* Al3Ti2C4 (P63/mmc, no. 194): MACE-MPA-0 (machine-learned potential) (remark: without LO-TO splitting) maximum zone-center phonon frequency (no LO-TO splitting) 835 1/cm
* InGaSe2 (P-6m2): PBE+D4 (remark: without LO-TO splitting) maximum zone-center phonon frequency (no LO-TO splitting) 280 1/cm
* CoFeLu2C2 (Pmmm, no. 47): PET-OMat-S (machine-learned potential) (remark: without LO-TO splitting) maximum zone-center phonon frequency (no LO-TO splitting) 855 1/cm
* Pb2SSe (R-3m, no. 166): MACE-MPA-0 (machine-learned potential) (remark: without LO-TO splitting) maximum zone-center phonon frequency (no LO-TO splitting) 179 1/cm
* Sc4InN5 (R-3m, no. 166): PET-OMAD-S (machine-learned potential) (remark: without LO-TO splitting) maximum zone-center phonon frequency (no LO-TO splitting) 640 1/cm
* Ta4Co6RuCu (Cm): PET-OMat-S (machine-learned potential) (remark: without LO-TO splitting) maximum zone-center phonon frequency (no LO-TO splitting) 355 1/cm
* AlIn4As2Sb3 (R3m, no. 160): PET-OMAD-S+D3(BJ) (machine-learned potential) (remark: without LO-TO splitting) maximum zone-center phonon frequency (no LO-TO splitting) 319 1/cm
* AlNiMo2 (Fm-3m, no. 225), at 6 GPa: SevenNet-l3i5 (machine-learned potential) (remark: without LO-TO splitting) maximum zone-center phonon frequency (no LO-TO splitting) 329 1/cm
* CaSr2O3 (P-3m1, no. 164), +1.2% biaxial strain in the (0001) plane: revPBE+D3 (remark: without LO-TO splitting) maximum zone-center phonon frequency (no LO-TO splitting) 461 1/cm
* ZrHf2La (Pmm2, no. 25): PET-OMat-S (machine-learned potential) (remark: without LO-TO splitting) maximum zone-center phonon frequency (no LO-TO splitting) 134 1/cm
* LiPO3 (R3m, no. 160): rev-vdW-DF2 (remark: without LO-TO splitting) maximum zone-center phonon frequency (no LO-TO splitting) 1239 1/cm
* ceria (CeO2), +2% uniaxial strain along [110]: r2SCAN (remark: without LO-TO splitting) maximum zone-center phonon frequency (no LO-TO splitting) 439 1/cm [experimental value: unstrained CeO2 (fluorite, Fm-3m): highest zone-centre phonon = 465 cm⁻¹]
* CdTe: PW91 (remark: without LO-TO splitting) maximum zone-center phonon frequency (no LO-TO splitting) 131 1/cm [experimental value: highest zone-centre phonon = 141 cm⁻¹ (Raman scattering)]
* 2H delafossite InCuO2, +1.2% biaxial strain in the (0001) plane: PBE (remark: without LO-TO splitting) maximum zone-center phonon frequency (no LO-TO splitting) 673 1/cm [experimental value: unstrained InCuO2 (3-layer polytype, R-3m): highest zone-centre phonon = 678 cm⁻¹ (powder, Raman)]
* Sc3AlO6 (Cm, no. 8): MACE-MPA-0 (machine-learned potential) (remark: without LO-TO splitting) maximum zone-center phonon frequency (no LO-TO splitting) 674 1/cm
* Pb2SiC (R3m): MACE-MPA-0 (machine-learned potential) (remark: doubtful: it relaxed to a cell whose proportions differ from the given one's by over 8%; without LO-TO splitting) maximum zone-center phonon frequency (no LO-TO splitting) 691 1/cm
* 2H-WSe2, at 1.5 GPa: optB88-vdW (remark: without LO-TO splitting) maximum zone-center phonon frequency (no LO-TO splitting) 294 1/cm [experimental value: WSe2 (P63/mmc) at ambient pressure: highest zone-centre phonon = 310 cm⁻¹ (resonant Raman scattering)]
* GeSi7 (Amm2, no. 38), +0.5% uniaxial strain along [001]: PBEsol (remark: without LO-TO splitting) maximum zone-center phonon frequency (no LO-TO splitting) 500 1/cm
* Zn5S2Se2Te (I-4m2, no. 119): Stillinger-Weber (force field) (remark: without LO-TO splitting) maximum zone-center phonon frequency (no LO-TO splitting) 443 1/cm
* InFeCo2 (P4/mmm, no. 123): MACE-MPA-0 (machine-learned potential) (remark: without LO-TO splitting) maximum zone-center phonon frequency (no LO-TO splitting) 213 1/cm
* wurtzite InP (P63mc), +4.5% uniaxial strain along [0001]: r2SCAN (remark: without LO-TO splitting) maximum zone-center phonon frequency (no LO-TO splitting) 309 1/cm [experimental value: unstrained InP (zinc blende, F-43m): highest zone-centre phonon = 302 cm⁻¹ (confocal micro-Raman)]
* MgCdZnTe3 (P3m1): MACE-MPA-0+D3(BJ) (machine-learned potential) (remark: without LO-TO splitting) maximum zone-center phonon frequency (no LO-TO splitting) 262 1/cm
* Pb2ZrNbO6 (R3m): SevenNet-0 (machine-learned potential) (remark: without LO-TO splitting) maximum zone-center phonon frequency (no LO-TO splitting) 671 1/cm
* AlInO3 (Pm-3m, no. 221): SevenNet-0 (machine-learned potential) (remark: without LO-TO splitting) maximum zone-center phonon frequency (no LO-TO splitting) 732 1/cm